Calculations on Y5ZrSb6 in C2/m with PET-MAD-S 1.6 (machine-learned potential) yield a V/N of 29 Å^3/atom.

Calculations on C1 Si1 Ti3 in No. 62 with r2SCAN yield a V/N of 13 Å^3/atom.

With r2SCAN, we obtain for Ca2AgAu3Ge2S4Se4 in P2 a V/N of 25 Å^3/atom.

With LDA, we obtain for Bi1 Ge1 Sc4 Te2 in No. 10 a V/N of 23 Å^3/atom.

Calculations on Sb2O3 in P21/c with PBEsol yield a V/N of 16 Å^3/atom. Experimentally, Sb2O3 (Fd-3m) has a volume of 17.17 Å³/atom (diffraction).

With HSE06, we obtain for Ba1 O6 Sb2 in No. 162 a V/N of 16 Å^3/atom. In experiments on it, the volume is 15.59 Å³/atom (294 K, diffraction).

Calculations on Ag2 Al3 in No. 164 with r2SCAN yield a V/N of 18 Å^3/atom.

Calculations on As8 Ge2 Pb1 Sn1 Zn4 in No. 5 with PBEsol yield a V/N of 24 Å^3/atom.

With MACE-MPA-0 (machine-learned potential), we obtain for ilmenite-type MgGeO3 in No. 148 a V/N of 10 Å^3/atom. In experiments on it, the volume is 9.67 Å³/atom (diffraction).

Calculations on CaAg2GeS2Se2 in C2 with PET-MAD-S 1.6 (machine-learned potential) yield a V/N of 24 Å^3/atom.

With BEEF-vdW, we obtain for LaCuRuGe2 in F222 a V/N of 19 Å^3/atom.

With HSE06, we obtain for Au1 In1 Se2 in No. 42 a V/N of 30 Å^3/atom.

With r2SCAN, we obtain for Cl6 Mn1 Rb1 V1 in No. 149 a V/N of 29 Å^3/atom.

Calculations on Ge1 Ti2 in No. 194 with r2SCAN yield a V/N of 16 Å^3/atom.

Calculations on TaSe2H in Cm with r2SCAN+D3(BJ) yield a V/N of 17 Å^3/atom.

With r2SCAN, we obtain for Ni1 V5 in No. 65 a V/N of 13 Å^3/atom.